compound & symmetry & system & expt. & method & result \\
\hline
L10 AuCu & P4/mmm & at 9 gigapascals & AuCu (fcc, Fm-3m) at ambient pressure: Young's modulus 102.97 GPa (polycrystal) & DFT (PBEsol) & electronic density of states near the Fermi level (within about 0.2 eV) 0.299 states/eV per atom; average Fermi velocity 10.62 10⁵ m/s; Hill shear modulus 46.10 GPa; Hill Young's modulus EH 129.2 GPa; stiffness matrix element C11 264.7 GPa; stiffness matrix element C12 189.1 GPa \\
hcp Zn & P63/mmc & +2.4% uniaxial strain along [11-20] & - & rev-vdW-DF2 & electronic density of states near the Fermi level (within about 0.2 eV) 0.228 states/eV per atom; average Fermi velocity 13.17 10⁵ m/s; energy relative to the unstrained structure 2.131 meV per atom; stress along the uniaxial loading direction (positive for tension) 1.008 GPa \\
hexagonal close-packed Li & - & - & Li (Im-3m): plasma energy 6.4 eV (Drude fit to optical data), plasma energy 6.4 eV (by fitting optical data) & revPBE+D3(BJ) & electronic density of states near the Fermi level (within about 0.2 eV) 0.463 states/eV per atom; average Fermi velocity 7.646 10⁵ m/s; polarization-averaged intraband plasma energy 6.853 eV; ab-plane unscreened plasma frequency 6.861 eV; c-axis unscreened plasma energy 6.837 eV; direction-averaged ρλ 8.764 10⁻¹⁶ Ω m² \\
IrAu & P-6m2 & - & - & DFT (PBEsol) & electronic density of states near the Fermi level (within about 0.2 eV) 1.372 states/eV per atom; average Fermi velocity 3.234 10⁵ m/s; spin polarization near the Fermi level -4.01 %; maximum site-projected spin moment 0.279 Bohr magnetons; polarization-averaged intraband plasma energy 6.479 eV; ab-plane unscreened plasma frequency 6.607 eV \\
IrAl3 & P63/mmc & -4.5% (0001) biaxial strain & - & DFT (PBEsol) & electronic density of states near the Fermi level (within about 0.2 eV) 0.237 states/eV per atom; energy relative to the unstrained structure 94.96 meV per atom; average in-plane normal stress (+ tensile, − compressive) -24.34 GPa \\
B2 CoAl & - & - & - & rVV10 & electronic density of states near the Fermi level (within about 0.2 eV) 0.439 states/eV per atom; average Fermi velocity 2.785 10⁵ m/s; polarization-averaged intraband plasma energy 3.947 eV; direction-averaged ρλ 17.19 10⁻¹⁶ Ω m² \\
PtAl4 & I4/mmm & - & - & DFT (r2SCAN) & electronic density of states near the Fermi level (within about 0.2 eV) 0.361 states/eV per atom; Hill shear modulus 56.73 GPa; Hill Young's modulus EH 146.8 GPa; stiffness matrix element C11 178.6 GPa; stiffness matrix element C12 102.9 GPa; stiffness matrix element C13 70.70 GPa \\
WVC2 & P-6m2 & - & - & WC & electronic density of states near the Fermi level (within about 0.2 eV) 0.663 states/eV per atom; average Fermi velocity 2.699 10⁵ m/s \\